Calculated properties

formula & space group & case & functional & remark & result & expt. \\
\hline
W5Mo & Cmmm & (010) surface, 9.0 Å film & SevenNet-0 (machine-learned potential) & - & surface energy per unit area 3.25 J m⁻² & - \\
icosahedral boron arsenide (B$_6$As) & - & neutral arsenic vacancy, As-rich environment, 28 atoms per supercell & DFT (PBE) & - & ΔE$_f$ 5.55 eV & - \\
GeO$_2$ & - & slab cut parallel to the (001) plane, about 9 Å thick, with sulfur in place of the outermost oxygen & optB88-vdW & - & work function Φ 4.80 eV & - \\
Bi4I3Br & Cm & Si substituting for Bi (site 3 of 4), 1 in 12 & BLYP+D3 & - & total spin moment m$_s$ of the cell 0.998 μ_B; largest atomic spin magnetic moment 0.327 μ_B & - \\
trigonal Cu$_2$InAlO$_4$ (11$\bar{2}$0) & P$\bar{3}$m1 & 6.2 Å thick & MACE-MPA-0 (machine-learned potential) & - & surface energy per unit area 0.64 J m⁻² & - \\
WC-type NbN (11$\bar{2}$0) & P$\bar{6}$m2 & 8.9 Å thick & PET-OMat-S (machine-learned potential) & - & surface energy per unit area 2.71 J m⁻² & - \\
HfZrSi2O8 & I-4m2 & - & DFT-LDA & - & volume per atom 10.6 A^3/atom & - \\
orthorhombic HfTiCSi (1 0 0) & Pmn2$_1$ & 9.1 Å thick & DFT (PBE) & - & near-Fermi-level density of states (DOS, window half-width ≈ 0.2 eV) 0.674 states/eV per atom & - \\
trigonal TaSnSe$_4$ & P$\bar{3}$m1 & - & r2SCAN meta-GGA & doubtful & near-Fermi-level density of states (DOS, window half-width ≈ 0.4 eV) 0.500 states/eV per atom & - \\
HfTiN & Cmmm & - & MACE-MPA-0 (machine-learned potential) & - & volume per atom 14.0 A^3/atom & - \\
monoclinic Mg$_3$Zn$_2$HgO$_6$ & C2 & nitrogen substituting for oxygen (site 2 of 3), site fraction 1/18 & PBE+D3 & - & total spin moment m$_s$ of the cell 1 μ_B; largest atomic spin magnetic moment 0.692 μ_B & - \\
rhombohedral Bi$_2$Te$_3$ & R$\bar{3}$m & nanosheet, thickness 1 layer & PET-OMat-S (machine-learned potential) & doubtful: it includes the strain energy of another functional's geometry & E$_{form}$ -0.22 eV per atom & - \\
rhombohedral HfZrCN (11$\bar{2}$0) & R3m & 9.7 Å thick & MACE-MPA-0 (machine-learned potential) & - & surface energy per unit area 2.84 J m⁻² & - \\
cubic NiSi$_2$ (1 1 1) & Fm$\bar{3}$m & 12.6 Å thick & DFT (PBE) & - & work function Φ 4.55 eV & NiSi2 (Fm-3m): work function = 5.03 eV \\
CdO & Fm-3m & (001) surface, 7.1 Å film & AM05 & doubtful: it includes the strain energy of another functional's geometry & surface energy per unit area 0.71 J m⁻² & CdO (Fm-3m): mean surface energy = 0.5 J/m² (rough surface enthalpy from heat of dissolution of powder, heat of solution calorimetry) \\
cubic Mg$_2$Ge (1 1 1) & - & 11.0 Å thick & DFT (PBEsol) & - & surface energy per unit area 0.64 J m⁻² & - \\
orthorhombic CsO (0 1 0) & Immm & 9.5 Å thick & DFT (PBEsol) & - & electron affinity 1.17 eV & - \\
Ca2Ti2O5S & Amm2 & - & r2SCAN+rVV10 & - & direction-averaged hole mass m$_h$ (harmonic mean) 0.990 m0 & - \\
InAlGa2AsPSb2 & Cm & - & DFT (PBEsol) & - & electron effective mass m* 0.04 m0 & - \\
tetragonal Ti$_3$Nb$_2$N$_5$ & I4/mmm & phosphorus substituting for nitrogen (next to 6 Ti), 20% P substitution & DFT-LDA & - & near-Fermi-level density of states (DOS, window half-width ≈ 0.4 eV) 0.446 states/eV per atom & - \\
θ-Al2O3 & C2/m & (110) surface, 11.3 Å film & DFT-LDA & - & ionization potential (IP) 5.71 eV & - \\
rhombohedral WSSe & R3m & - & rVV10 & - & calculated minimum direct band gap 1.806 eV & WSSe (alloy, P63/mmc): optical gap = 1.77 eV (1 layer, micro-photoluminescence peak) \\
Ge2As2Te5 & P-3m1 & neutral Te vacancy (next to 3 As), 36-atom cell & PBE+rVV10L & doubtful: the moment doesn't fit the electron count, so bands are partly filled on this k-mesh & total spin moment m$_s$ of the cell 1.49 μ_B; largest atomic spin magnetic moment 0.132 μ_B & - \\
rhombohedral TiSnSi$_8$C$_{10}$ & R3m & - & DFT (PBEsol) & - & mass density 3.817 g/cm^3; mean nearest-neighbor separation 1.901 Å; a 3.150 Å; c-axis length 77.67 Å; average distance from Sn to its 4 nearest neighbors 2.081 Å; average distance from Ti to its 4 nearest neighbors 2.002 Å & - \\
monoclinic InGa$_2$Sb$_3$ & Cm & neutral gallium-on-antimony antisite (next to 2 Ga and 2 In), 30-atom supercell, elemental reference states & DFT (PBE) & doubtful & ΔE$_f$ 1.05 eV & - \\
rhombohedral ordered RuGe$_{0.25}$Si$_{0.75}$ & R3 & neutral germanium-on-silicon antisite, 32-atom supercell, elemental reference states & PET-MAD-S 1.6 (machine-learned potential) & - & ΔE$_f$ 0.81 eV & - \\
tetragonal Ba$_4$Sc$_2$TaNbO$_{12}$ & I4/mmm & - & MACE-MPA-0 (machine-learned potential) & - & E$_{form}$ -3.22 eV per atom & - \\
monoclinic H$_6$AlO$_4$Cl & C2/c & selenium substituting for chlorine, site fraction 1/4 & PBE+D3(BJ) & - & total spin moment m$_s$ of the cell 1 μ_B; largest atomic spin magnetic moment 0.830 μ_B & - \\
8H-SiC & P6$_3$mc & aluminum substituting for silicon (site 1 of 4), 12.5% Al substitution & DFT-LDA & doubtful & total spin moment m$_s$ of the cell 0.004 μ_B; largest atomic spin magnetic moment 0.003 μ_B & - \\
rhombohedral GaF$_3$ & R$\bar{3}$c & cobalt substituting for gallium, site fraction 1/8 & HSE06 hybrid DFT & doubtful & calculated largest gap near E$_F$ 2.638 eV & undoped GaF3 (rhombohedral, R-3c): band gap = 9.6 eV \\
tetragonal Co$_2$HfSi$_2$ (1 0 0) & I4/mmm & 7.4 Å thick & DFT (PBE) & - & work function Φ 4.60 eV & - \\
orthorhombic GeSc$_2$SeTe$_3$ & Imm2 & neutral selenium vacancy, 35-atom supercell, elemental reference states & DFT (PBEsol) & doubtful & ΔE$_f$ 2.50 eV & - \\